First-principles data

r²SCAN predicts that tetragonal NaMg$_4$V$_3$O$_{12}$ [No. 122] has an electronic dielectric constant of 3.46, a lowest optical phonon frequency of 117 cm^-1, a highest phonon frequency at Γ with the non-analytical term correction of 937 cm^-1 and a 1/ε$_∞$ − 1/ε_0 of 0.175.

r²SCAN+rVV10 gives the (011) surface plane of monoclinic Na$_2$MgSiS$_4$ [No. 7] (remark: perhaps lowered by a distortion) a surface energy per unit area of 0.47 J m⁻².

r²SCAN predicts that NaAsP2O7 [P1] has a V/N of 12.6 Å^3/atom.

r²SCAN gives tetragonal CdGa$_2$SiP$_4$ [No. 121] (temperature: 300) a phonon thermal conductivity along the c axis at 300 K from r2SCAN Boltzmann transport calculations of 20.84 W/(m·K).

an independent-particle absorption spectrum (r²SCAN, shifted to HSE06's gap) predicts that orthorhombic Mn$_3$TaO$_8$ [No. 65] (gap: HSE06, wavelength: 193, thickness: 500) has a theoretical optical absorption edge minus bandgap of 0.05 eV, an index of refraction at 193 nm of 2.54 and a birefringence at a wavelength of 193 nm of 0.316.

r²SCAN predicts that monoclinic Al$_2$TiO$_5$ [No. 15] (remark: without LO-TO splitting) has a highest phonon wavenumber at q = 0 (without LO–TO splitting) of 828 cm^-1.

r²SCAN gives the (10-10) surface plane of hexagonal Ti$_5$Sb$_3$ [No. 193] a surface energy per unit area of 1.17 J m⁻².

When NbN (phase not stated) is measured, the work function is 3.92 eV. PBEsol gives the (10-11) surface plane of rhombohedral NbN [No. 166] a work function Φ of 3.66 eV.

r²SCAN gives the (311) surface of V2S5 [Fdd2] (remark: perhaps lowered by a distortion) a surface energy per unit area of 0.08 J m⁻².

r²SCAN predicts that the SmNi2B2C (213) surface [I4/mmm] (NM calculation) has a surface energy per unit area of 1.93 J m⁻².

r²SCAN predicts that orthorhombic CaReB$_4$ [No. 55] has a bulk modulus B$_0$ of 210 GPa.

the Boltzmann equation for a metal (r²SCAN, scaled by Ziman's formula, with PBEsol's spin-orbit correction) gives trigonal Th$_2$CH$_2$ [No. 164] (spin-orbit: if heavy) a ρ$_{ph}$(77 K) from Ziman's formula (r2SCAN, with any SOC correction) of 2.31 μΩ cm.

Experiment gives PbGeO3 (P2/c) a volume of 15.95 Å³/atom (diffraction). r²SCAN+rVV10 gives rhombohedral PbGeO$_3$ [No. 148] a V/N of 15.0 Å^3/atom.

r²SCAN+rVV10 predicts that orthorhombic Bi$_2$O$_3$ [No. 45] has a pressure coefficient of the mean refractive index of 38.62 10⁻³ per GPa, a largest stress-optical coefficient of 21.24 per TPa, a max. AOFM for longitudinal acoustic waves of 103.60 10⁻¹⁵ s³/kg and a highest value of the Brillouin figure n⁷p²/(ρv) of 884.4 10⁻⁹ m² s/kg.

r²SCAN+rVV10 gives trigonal W$_4$B$_4$Se$_{11}$S [No. 164] a V/N of 18.9 Å^3/atom.

r²SCAN gives trigonal K$_3$Nb$_3$O$_6$(BO$_3$)$_2$ [No. 157] a density of 3.82 g/cm³, an energy relative to the most stable decomposition products of -10 meV atom⁻¹ and an E$_{coh}$ of 6.16 eV per atom.

r²SCAN predicts that monoclinic LiSrCuSiS$_4$ [No. 7] has a magnetic moment per atom of 0.00 μB per atom.

Experimentally, Ni2Si (Pnma) has a formation enthalpy of -141 kJ/mol, or -0.486 eV/atom (thermochemical value of Oelsen and Samson-Himmelstjerna). r²SCAN gives delta-Ni$_2$Si a ΔE$_f$ of -0.53 eV per atom.

r²SCAN+rVV10 gives perovskite SrHfS3 [Pnma] (gap: HSE06, wavelength: 248, thickness: 500) a theoretical Kane energy at the minimum direct band gap of 1.38 eV.

r²SCAN predicts that Ni8Mn4OS11 [P63mc] has a theoretical band-gap energy of 0.40 eV.

HSE06 gives orthorhombic BaTaNbSe$_4$ [No. 57] a theoretical minimum direct band gap of 1.09 eV, a density of 6.93 g/cm³ and an energy relative to the most stable decomposition products of 28 meV atom⁻¹.

In experiments on Ni3Sb (Pmmn), the formation enthalpy is -75.3 kJ/mol (δ). r²SCAN predicts that orthorhombic Ni$_3$Sb has a ΔE$_f$ of -0.09 eV per atom.

rev-vdW-DF2 predicts that BiSbB3N3 [P3] has a magnetic moment per atom of 0.00 μB per atom.

r²SCAN gives orthorhombic Ba$_8$AgP$_5$ [No. 17] a density of 4.72 g/cm³, an energy relative to the most stable decomposition products of -3 meV atom⁻¹ and an E$_{coh}$ of 3.72 eV per atom.

strained cells' levels (r²SCAN, without spin-orbit coupling) predicts that ZrAuGa [F-43m] (temperature: 900, bands: hse06, carriers: holes, doping: 19) has a hole deformation potential of 1.6 eV.

r²SCAN+rVV10 gives Pd5Cd5Sb [I4mm] a V/N of 17.8 Å^3/atom.

Experiment gives Bi2Ir (P21/c) a band gap of 0 eV (monoclinic, a metal, no gap). HSE06 predicts that Bi2Ir [P2_1/c] (remark: without spin-orbit coupling) has a theoretical band-gap energy of 0.00 eV.

HSE06 predicts that orthorhombic Zn$_3$H$_2$Br$_4$ [No. 43] has a magnetic moment per atom of 0.00 μB per atom.

r²SCAN+U predicts that CuVO2 [C2/m] has a density of 5.38 g/cm³ and an energy relative to the most stable decomposition products of 49 meV atom⁻¹.

r²SCAN predicts that triclinic Nd$_2$Zr$_3$O$_9$ [No. 2] has a V/N of 13.3 Å^3/atom.

r²SCAN+rVV10 gives V5SbO15 [P4/n] a static dielectric constant ε$_0$ of 65.2.

When VO2 (P21/c) is measured, the thermal conductivity is 3.5 W/(m K) (polycrystal, 99% dense, 295 K, laser flash). r²SCAN+U predicts that VO$_2$(M1) (temperature: 300) (remark: without scattering by spins) has a phonon thermal conductivity κ$_{ph}$ in the direction where it is highest, from the Boltzmann equation with r2SCAN+U at 300 K of 6.00 W/(m·K), a r2SCAN+U BTE mean phonon thermal conductivity at 300 K neglecting phonon-isotope scattering of 5.46 W/(m·K), a lattice thermal conductivity along the a axis at 300 K from the Boltzmann transport equation with r2SCAN+U of 5.92 W/(m·K), a lattice contribution to the thermal conductivity along b at 300 K (Peierls–Boltzmann equation, r2SCAN with a Hubbard U correction) of 5.07 W/(m·K) and a lattice thermal conductivity along the c axis at 300 K (BTE, r2SCAN+U) of 5.35 W/(m·K).